Computed values

Q: What does HSE06@PBE give for strontium hydride fluoride in F-43m ((001) biaxial strain, ε = +0.75%)?
A: The computed band-gap energy is 5.8 eV.

Task: estimate the PET-OMAD-S (machine-learned potential) result for TiSiC2 in R3m (uniaxial strain ε = -1.6% along [0001]) (remark: without LO-TO splitting).
Answer: highest-frequency Γ mode without LO–TO splitting 757 cm-1

Q: What does DFT-PBE give for Cu3PSb in Pmm2 (remark: without LO-TO splitting)?
A: The highest-frequency Γ mode without LO–TO splitting is 342 cm-1.

Q: What does DFT-PBEsol give for GeSi3 in P-4m2 (+3% biaxial strain in the (100) plane, other dimensions held)?
A: The E_strain is 23.76 meV atom⁻¹ and the average in-plane normal stress (+ tensile, − compressive) is 5.747 GPa.

Q: What does PET-MAD-S 1.6 (machine-learned potential) give for Na2Au2TeSe in P4mm (external pressure of 1.5 GPa)?
A: The softest optical mode frequency at q = 0 (negative if unstable) is -61.88 cm-1.

Task: estimate the r2SCANh result for titanium orthosilicate in P2 ((001) biaxial strain, ε = +1.2%).
Answer: computed band-gap energy 5.1 eV

Q: What does DFT-PBEsol give for TiPdSi2 in Pmc2_1 ((100) biaxial strain, ε = -0.5%)?
A: The a is 3.752 angstrom, the lattice parameter b is 4.742 angstrom, the cell length c is 6.509 angstrom, the density is 6.036 g/cm3, the nearest-neighbor distance averaged over all atoms is 2.437 angstrom and the shortest center-to-vertex distance in the Pd coordination polyhedron is 2.432 angstrom.

Q: What does DFT-PBEsol give for NiAs-type MoN in P63/mmc (+4.5% uniaxial strain along [11-20])?
A: The DOS within ~0.2 eV of EF is 0.485 states/eV per atom, the mean magnitude of the group velocity on the Fermi surface is 6.654 10⁵ m/s, the E_strain is 28.17 meV atom⁻¹ and the uniaxial stress (+ tensile, − compressive) is 20.20 GPa.

Q: What does MACE-MPA-0+D3(BJ) (machine-learned potential) give for Li2VNbO6 in R-3 (remark: without LO-TO splitting)?
A: The highest-frequency Γ mode without LO–TO splitting is 843 cm-1.

Q: What does DFT-PBE give for Hg2CrO4 in I4/mmm?
A: The DOS within ~0.2 eV of EF is 0.332 states/eV per atom, the spin polarisation of the electronic states near the Fermi level is 21.63 % and the largest local magnetic moment (spin contribution) is 0.845 Bohr magnetons.

Q: What does MACE-MPA-0 (machine-learned potential) give for La2ScAlO6 in C2/m ((100) biaxial strain, ε = -1.5%)?
A: The E_strain is 6.121 meV atom⁻¹ and the average in-plane normal stress (+ tensile, − compressive) is -5.434 GPa.

Q: What does HSE06@PBE give for CsInZr2O6 in P4/mmm?
A: The computed band-gap energy is 1.2 eV.

Q: What does DFT-PBEsol give for BaSrCd10 in P6/mmm?
A: The ΔEf is -0.2 eV per atom.

Q: What does DFT-HSE06 give for magnesium scandium sulfide thiospinel?
A: The computed direct band gap is 2.617 eV.
Measurements on it find a band gap of 3.0 eV (powder, 300 K, optical).

Task: estimate the SevenNet-0 (machine-learned potential) result for Cd7SSe2Te4 in Cm ((001) biaxial strain, ε = -0.8%).
Answer: mean atomic volume 33 A^3/atom

Q: What does GFN1-xTB (tight binding) give for InGa4As5 in I-4m2 (-3% biaxial strain in the (110) plane)?
A: The mean atomic volume is 24 A^3/atom.

Q: What does DFT-r2SCAN give for Ba2SrTi3O9 in Cmmm (external pressure of 5 GPa)?
A: The largest Sr–ligand distance in the first coordination shell is 2.785 angstrom and the relative volume change is -2.548 %.

Q: What does PET-OMAD-S+D3(BJ) (machine-learned potential) give for Al2SeS in R3m ((0001) biaxial strain, ε = +2.4%)?
A: The mean atomic volume is 23 A^3/atom.

Q: What does DFT-PBE give for Zr4CN3 in Cmmm (uniaxial strain ε = +1% along [001])?
A: The largest Zr–ligand distance in the first coordination shell is 2.333 angstrom and the mean strain normal to the load axis is -0.247 %.

Q: What does PBE+D3(BJ) give for CdZnP2S6 in C2 (-1% biaxial strain in the (001) plane)?
A: The mean atomic volume is 20 A^3/atom.

Q: What does PET-MAD-S 1.6 (machine-learned potential) give for ZrVCN in P4/mmm?
A: The elastic stiffness c44 is 125.0 GPa, the Poisson's ratio νH in the Hill approximation is 0.259, the polycrystalline P-wave velocity is 8.512 km/s, the S-wave velocity of the polycrystalline material is 4.857 km/s and the θD from the mean sound velocity is 722.5 K.

Q: What does MACE-MPA-0 (machine-learned potential) give for ZnGeSi2N4 in I-4?
A: The softest optical mode frequency at q = 0 (negative if unstable) is 118.2 cm-1.

Q: What does CHGNet 0.3.0+D3(BJ) (machine-learned potential) give for ZrMoO5 in Pm ((010) biaxial strain, ε = -0.5%)?
A: The E_strain is 0.465 meV atom⁻¹ and the average in-plane normal stress (+ tensile, − compressive) is -1.003 GPa.

Task: estimate the DFT (LDA) result for Zn3InGaO6 in R3m (uniaxial strain ε = +2% along [0001]).
Answer: conduction-band effective mass 0.15 mₑ
As measured, unstrained Zn3InGaO6 (R-3m) has an electron mass of 0.2 m_e (Seebeck coefficient against carrier density).

Task: estimate the PET-OMat-S (machine-learned potential) result for CaMgAsCl in Pmm2.
Answer: bulk elastic modulus 36 GPa

Task: estimate the DFT-PBEsol result for Sn7Si9 in R3m ((0001) biaxial strain, ε = -1.5%).
Answer: strain perpendicular to the (0001) plane 0.888 %

Task: estimate the PET-OMAD-S (machine-learned potential) result for Ga3AlAs2Sb2 in Pmm2.
Answer: G_Hill 32.51 GPa and Hill-averaged Young's modulus 81.43 GPa

Task: estimate the DFT-PBEsol result for Tl3AsS3 in R3m (sheared by +2.25% between the [0001] and [11-20] axes).
Answer: conduction-band effective mass 0.31 mₑ

Task: estimate the MACE-MPA-0 (machine-learned potential) result for La2NiAlO6 in P4/mmm.
Answer: G_Hill 101.8 GPa, Hill-averaged Young's modulus 257.5 GPa, elastic stiffness c11 310.0 GPa, elastic stiffness c12 121.5 GPa, elastic stiffness c13 128.0 GPa and elastic stiffness c33 270.4 GPa

Q: What does DFT-PBE give for Li2AgTl in Fm-3m?
A: The mean atomic volume is 18 A^3/atom.

Task: estimate the DFT-PBE result for cobalt antimony sulfide in P2_13 (uniaxial strain ε = -1.5% along [001]).
Answer: E_strain 2.936 meV atom⁻¹ and uniaxial stress (+ tensile, − compressive) -3.706 GPa

Q: What does PBE+D3(BJ) give for a sheet of Sn2SO (-1% biaxial strain in its plane) (remark: doubtful)?
A: The electron affinity (EA) is 3.5 eV.